compound & space group & case & method & remark & result & expt. \\
\hline
TiO2 & P42/nmc & at 8 GPa & rigid-ion Morse (force field) & doubtful: it relaxed to a cell whose proportions differ from the given one's by over 8% & volume 11 Å³ per atom & TiO2 (P42/mnm) at ambient pressure: volume = 10.39 Å³/atom (300 K, diffraction) \\
LaIn$_{3}$ & Pm$\bar{3}$m, No. 221 & - & WC & - & volume 26 Å³ per atom & - \\
CoNiCu & C2 & -4.5% biaxial strain in the (010) plane & EAM (force field) & - & volume 11 Å³ per atom & - \\
Co3InSnS2 & R-3m & +3% biaxial strain in the (11-20) plane, other dimensions held & rev-vdW-DF2 & - & strain energy E$_{s}$ 19.27 meV atom⁻¹; ⟨σ$_{∥}$⟩ (tension positive) 6.014 GPa & - \\
KMgScN$_{2}$ & P$\bar{4}$m2, No. 115 & +1.6% strain applied along the [001] axis & PBE+rVV10L & - & lowest optical phonon frequency at Γ (imaginary shown as negative) 50.48 cm-1 & - \\
Fe$_{7}$Ru & P$\bar{6}$m2, No. 187 & pressurized to 4 GPa & r2SCAN+rVV10 & - & theoretical band gap 0.0 eV & - \\
MnP & P6$_{3}$/mmc, No. 194 & - & PBEsol & - & density of states within about 0.2 eV of the Fermi energy 0.830 states/eV per atom; Fermi velocity averaged over the Fermi surface 3.170 10⁵ m/s; spin polarization ratio near the Fermi energy -20.00 %; highest spin moment of any atom 1.928 μ_B & MnP (Pnma): ordered moment = 1.3 μB (for Mn) \\
HfSnS2Se2 & - & sheet, +0.8% biaxial strain in its plane & PBE & - & theoretical band gap 0.0 eV & - \\
NaSr2SiI & P4mm & - & vdW-DF-C09 & - & volume 40 Å³ per atom & - \\
AlBN$_{2}$ & P3m1, No. 156 & - & LDA & doubtful & density of states within about 0.4 eV of the Fermi energy 0.085 states/eV per atom & - \\
Mn$_{2}$Sb & P4/nmm, No. 129 & spins antiparallel between neighbouring (110) planes & LAK & - & magnetization M 0.3 μB/atom & Mn2Sb (P4/nmm): saturation moment per atom = 0.633 μB \\
HfWCN & P3m1 & - & SevenNet-l3i5 (machine-learned potential) & - & C$_{44}$ 115.6 GPa; VRH Poisson's ratio 0.349; longitudinal acoustic velocity (polycrystalline average) 5.590 km/s; polycrystalline transverse sound velocity 2.690 km/s; elastic-constant Debye temperature T$_{D}$ 403.4 K & - \\